DFT results

## Ba2YInO5 in Cmc21
r2SCAN results
V/N: 16.6 Å3/atom

## WNiPd4 in C2/c, No. 15
r2SCAN results
V/N: 14.2 Å3/atom

## C20H15NS in P2_1, No. 4
r2SCAN+rVV10 results
V/N: 9.8 Å3/atom

## RhClF8 in P-1, No. 2
r2SCAN+rVV10 results
V/N: 13.4 Å3/atom

## CsInThBr6 in P-31c, No. 163
r2SCAN+rVV10 results
V/N: 40.8 Å3/atom

## UWC2 in Pnma, No. 62
r2SCAN results
V/N: 12.7 Å3/atom

## ScRhZn in Cmcm, No. 63
r2SCAN results
V/N: 16.5 Å3/atom

## Y3In3TiSe8 in R-3m
r2SCAN+rVV10 results
V/N: 27.9 Å3/atom

## carbonyl azide (CON6) in Pnma, No. 62
r2SCAN+rVV10 results
V/N: 12.8 Å3/atom
measured: volume = 13.58 Å³/atom (150 K, diffraction)

## SrLa2ZnO5 in I4/mcm, No. 140
r2SCAN results
V/N: 14.8 Å3/atom

## ScRhAu4 in C2/m, No. 12
r2SCAN results
V/N: 17.0 Å3/atom

## Sc2Ta in C2/m
r2SCAN results
V/N: 21.8 Å3/atom

## Ca2MgAg3Ga4 in P-4m2
r2SCAN results
V/N: 20.8 Å3/atom

## Tl3Sr2BiO8 in R3m, No. 160
r2SCAN results
V/N: 17.1 Å3/atom

## Rh3IrZn in C2/m
r2SCAN results
V/N: 13.8 Å3/atom

## Sc6In2N in Fm-3m, No. 225
r2SCAN results
V/N: 20.3 Å3/atom